Crystal  Space group  Case  observed  Theory  Remark  Result
(100) CoFePt surface  Imm2, #44  slab thickness = 5.3 Å  -  RPBE  -  WF 4.35 eV
BiGe₂SbSeTe₄  Cm, #8  -  -  SevenNet-0 (machine-learned potential)  -  E_f -0.16 eV/atom
Ga₂NbSc  -  slab model of the (110) surface, roughly 8 Å in thickness, outermost Nb sites occupied by Ta  -  WC  -  DOS near EF (about ±0.2 eV) 0.748 states/eV per atom
(112̄0) C₂HfSi surface  P3m1, #156  slab thickness = 6.6 Å  -  DFT-PBE  -  E_vac − E_VBM 3.82 eV
fcc In  -  -  In (I4/mmm): volume 26.02 Å³/atom (diffraction)  DFT-PBE  -  average volume per atom 27.1 A^3/atom
AlBN₂  Cm, #8  neutral aluminum monovacancy (5-fold site), (001) biaxial strain ε = -0.5% (indexed on the ordered crystal's axes), 32 atoms per cell, elemental reference states  -  SevenNet-l3i5 (machine-learned potential)  -  E_f 5.42 eV
Al₅Mg  -  slab model of the (010) surface, ~7 Å thick ({110} of the parent cubic lattice), outermost Al replaced by In  -  DFT-PBEsol  -  nearest-neighbor distance averaged over all atoms 2.835 Å; distance between the outermost atomic planes 6.526 Å; dNN between a substituted site and the rest of the film 2.785 Å
Mo3B2  P4/mbm  neutral B interstitial, 30-atom cell, B-rich  -  DFT-PBE  -  E_f 2.82 eV
Bi2Sb2STe5  Cm  -  -  rVV10  -  a-axis length 7.592 Å; lattice parameter b 4.375 Å; c-axis lattice parameter 20.25 Å
AgAl₂Ga₄Hf₄Zn  P1̄, #2  -  -  PW91  -  DOS near EF (about ±0.4 eV) 0.517 states/eV per atom
beta1-Ni₃Si  -  -  -  PET-MAD-S 1.6 (machine-learned potential)  -  average volume per atom 10.4 A^3/atom
AlInO₃  Cm, #8  -  -  SevenNet-0 (machine-learned potential)  -  average volume per atom 11.8 A^3/atom
ordered Mg₀.₇₅Zn₀.₂₅O  Pm3̄m, #221  neutral magnesium monovacancy, supercell size: 32 atoms, reference: pure elements  -  DFT-PBE  -  E_f 7.28 eV
(100) Ga₂Zr₃ surface  P4/mbm, #127  slab thickness = 3.6 Å  -  DFT-r2SCAN  -  WF 3.87 eV
(110) L10 FeNi surface  P4/mmm, #123  slab thickness = 10.5 Å  -  DFT (LDA)  doubtful  spin polarization P close to the Fermi level -40.61 %
CN₂Ti₃  P3̄m1, #164  -  -  PET-MAD-S 1.6 (machine-learned potential)  -  bulk modulus K 252 GPa
Au4NI  I-4m2  (100) surface, 7.2 Å film  -  DFT-r2SCAN  -  E_vac − E_VBM 4.64 eV
ordered BiSbSe₀.₅S₀.₅Te₂  Cm, #8  isolated sheet, layer count 1  -  MACE-MPA-0+D3(BJ) (machine-learned potential)  -  energy of cleavage 0.44 J/m²
(100) Ge₂LaNi₂ surface  I4/mmm, #139  slab thickness = 8.3 Å  -  DFT-PBEsol  -  DOS near EF (about ±0.2 eV) 0.685 states/eV per atom
(101̄1) AlCu surface  R3̄m, #166  slab thickness = 9.6 Å  -  rev-vdW-DF2  -  WF 4.41 eV
MnSe₂Zn  P3m1, #156  -  -  DFT-PBE  -  magnetic moment 1.25 μ_B/atom
4H-S₂Sn  -  substitutional arsenic on the sulfur site (site 2 of 2), on 1 of 16 sublattice sites  undoped S2Sn (4-layer polytype, P63mc): band gap 2.22 eV (optical absorption)  HSEsol  doubtful  calculated largest energy gap near the Fermi level 0.452 eV; total spin moment per cell 1 μ_B
PSi  -  isolated sheet  -  DFT-HSE06  -  calculated bandgap energy 2.53 eV
ordered Bi₂Se₀.₅S₂.₅  P2₁/m, #11  -  -  DFT-PBEsol  -  E_f -0.40 eV/atom